1. rhombohedral CdSn3S2Se2 in R-3m: PBEsol computed band gap 0.00 eV
2. monoclinic HfZrTi2Si8 in Cm: r²SCAN volume 15.3 Å³ per atom
3. orthorhombic Bi3N5 in Imm2: r²SCAN density of states within about 0.2 eV of the Fermi level 0.321 states/eV per atom
4. fluorite-type LuH2 in Fm-3m: WC volume 10.1 Å³ per atom; vs observed: volume = 10.62 Å³/atom (diffraction)
5. double perovskite Sr2AlTaO6 in Fm-3m: rev-vdW-DF2 volume 11.9 Å³ per atom
6. orthorhombic Si3C2Ge in Pmm2: PET-OMat-S (machine-learned potential) formation energy 0.18 eV per atom
7. tetragonal ZnMn2O4 in I4_1/a: PBEsol (remark: not the ground state) volume 10.6 Å³ per atom; vs observed: ZnMn2O4 (I41/amd): volume = 10.80 Å³/atom (diffraction)
8. α-MoSi2 in I4/mmm, +0.75% biaxial strain in the (110) plane: MACE-MPA-0 (machine-learned potential) energy relative to the unstrained cell 2.665 meV/atom, mean in-plane stress, positive in tension 4.140 GPa
9. tetragonal rutile SnO2, +1.2% equibiaxial strain in (001): PET-OMat-S+D3(BJ) (machine-learned potential) volume 12.6 Å³ per atom; vs observed: unstrained SnO2 (P42/mnm): volume = 11.92 Å³/atom (diffraction)
10. cubic NdB6 in Pm-3m: MACE-MPA-0 (machine-learned potential) volume 10.3 Å³ per atom; vs observed: volume = 10.05 Å³/atom (diffraction)
11. B31 NiSi, -3% equibiaxial strain in (010): LDA volume 11.2 Å³ per atom; vs observed: unstrained NiSi (Pnma): volume = 12.15 Å³/atom (diffraction)
12. tetragonal RbNa2NiF5 in P4/mbm: r²SCAN largest spin moment on one atom 1.720 μB
13. PtIn2 in Fm-3m: PBEsol mean distance to the nearest neighbour 2.755 Å, lattice constant a 6.362 Å, mean distance from the In site to its 4 nearest neighbours 2.755 Å; vs observed: a = 6.36 Å (CaF2 type)
14. antiperovskite Sc3InN in Pm-3m: PBE (remark: without LO-TO splitting) highest zone-center phonon 461 cm⁻¹
15. monoclinic Cu2H2OS in Pm, under uniaxial strain of -1.6% in the [010] direction: PBE volume 11.9 Å³ per atom
16. Sc2InAlO6 in P-6m2, on the lattice of Sc2YAlO6: PBEsol hole mass (harmonic mean over directions) 1.207 m_e